Cd5SSe4 in I-4 was studied in PET-OMAD-S (machine-learned potential), where its shear modulus (VRH average) equals 14.37 GPa, its Hill-averaged Young's modulus equals 39.53 GPa, its second-order elastic constant C11 equals 68.45 GPa, its second-order elastic constant C12 equals 42.93 GPa, its second-order elastic constant C13 equals 47.61 GPa and its second-order elastic constant C33 equals 63.53 GPa. As measured, Bi2GeO5 (orthorhombic, Cmc21) has an optical gap of 3.35 eV (powder, nanostructure, from absorption edge near 370 nm, nanosheet microflowers, UV-vis diffuse reflectance). Bi2GeO5 in Cmc2_1, No. 36 (+3% biaxial strain parallel to (001)) was studied in PBEsol, where its calculated VBM–CBM gap equals 2.44 eV. Within SevenNet-l3i5 (machine-learned potential), C15 ZrCr2 in Fd-3m, No. 227 (remark: without LO-TO splitting) is found to have an ω_max(Γ) of 316 cm-1. Experimentally, GaAl2N3 (alloy, P63mc) has a band gap of 4.87 eV (film, optical transmittance and reflectance). GaAl2N3 in P3m1, No. 156 (+2% biaxial strain parallel to (0001)) was studied in r2SCAN, where its calculated min. direct gap equals 3.368 eV. PdRh3 in P4/mmm, No. 123 was studied in r2SCAN, where its ρ(300 K) equals 8.9 μΩ·cm. Within TPSS, ordered Mg0.5Cd0.5Sc in Fm-3m, No. 225 is found to have an atomic volume of 22.1 A^3/atom. Within PET-MAD-S 1.6 (machine-learned potential), Fr5CuO2Te in P4/mmm (-3% biaxial strain in the (110) plane, other dimensions held) (remark: without LO-TO splitting) is found to have an ω_max(Γ) of 670 cm-1. Within LAK, PtS2Cl2 in C2/m, No. 12 (ε = +2.4% along [010], all other strain components zero) is found to have a calculated min. direct gap of 0.919 eV. As measured, SrCuAs (P63/mmc) has a = 4.273 Å (X-ray diffraction). Within r2SCAN, SrCuAs in P6_3/mmc, No. 194 is found to have a unit-cell edge length a of 4.247 Å, a c of 8.570 Å, a crystal density of 5.610 g/cm^3 and a mean nearest-neighbour (NN) spacing of 2.720 Å. Within MACE-MPA-0 (machine-learned potential), MoNi3 in P6_3/mmc, No. 194 is found to have a minimum optical phonon frequency ω_min at the Γ point (imaginary modes negative) of 95.43 cm-1. Within HSE06+D3(BJ), Hf3SSe2Te3 in P3m1, No. 156 is found to have a calculated VBM–CBM gap of 0.00 eV. Ni3Rh in Pm-3m, No. 221 was studied in r2SCAN, where its electronic density of states near the Fermi level (within about 0.4 eV) equals 1.161 states/eV per atom, its spin polarization near the Fermi level equals -65.47 % and its largest local spin magnetic moment μ_spin equals 0.934 μB. Ga8P4As3Sb in P3m1, No. 156 was studied in r2SCAN+rVV10, where its heat of formation equals -0.40 eV per atom. When unstrained Pd (Fm-3m) is measured, the volume is 14.75 Å³/atom (diffraction). Within MEAM (force field), Pd (palladium) in Fm-3m, No. 225 (+0.75% biaxial strain parallel to (111)) is found to have an atomic volume of 14.8 A^3/atom. Co2NbSi2 in I4/mmm, No. 139 (+2.4% biaxial strain in (100), no Poisson relaxation) was studied in HSE06, where its minimum optical phonon frequency ω_min at the Γ point (imaginary modes negative) equals 127.9 cm-1. Within HSE06, Mg3SSe2 in Immm, No. 71 is found to have a calculated VBM–CBM gap of 2.90 eV. Within r2SCAN+D4+SOC, Ga2AlAs3 in C2221 (remark: doubtful: it includes the strain energy of another functional's geometry) is found to have a heat of formation of -0.50 eV per atom. AgInSn2 in P4/mmm, No. 123 (+6.75% shear deformation between [100] and [001]) was studied in r2SCAN (remark: without LO-TO splitting), where its ω_max(Γ) equals 108 cm-1. Sr4H3F5 in P-43m, No. 215 was studied in PBEsol, where its harmonic average of the effective mass of holes over crystal directions equals 4.982 m_0, its shear modulus (VRH average) equals 32.00 GPa, its Hill-averaged Young's modulus equals 81.30 GPa, its highest phonon frequency at q = 0 for the cell used in the calculation equals 903.1 cm-1, its formation energy referenced to the Fm-3m phases of SrF2 and SrH2 equals 2.150 meV/atom and its Poisson's ratio (Hill) equals 0.270. Within PET-OMat-S (machine-learned potential), HfAgGa in P-6m2, No. 187 is found to have an atomic volume of 18.2 A^3/atom. Within HSE06, LaCd5 in P6/mmm, No. 191 (lattice parameters set to LaAg5 values) is found to have a calculated VBM–CBM gap of 0.00 eV. Within PBEsol, La2YO3 in P-3m1 (-2.4% biaxial strain in the (0001) plane) (remark: without LO-TO splitting) is found to have an ω_max(Γ) of 390 cm-1. TiTeSe4 in C2/m, No. 12 (lattice parameters set to ZrTeSe4 values) was studied in HSE06+D3(BJ), where its calculated min. direct gap equals 0.565 eV. Be2CdZn3Te6 in P3m1 was studied in r2SCAN, where its crystal density equals 5.469 g/cm^3, its mean nearest-neighbour (NN) spacing equals 2.572 Å, its unit-cell edge length a equals 4.261 Å, its c equals 21.09 Å and its average nearest-neighbor distance at the 4-coordinate Be site equals 2.537 Å.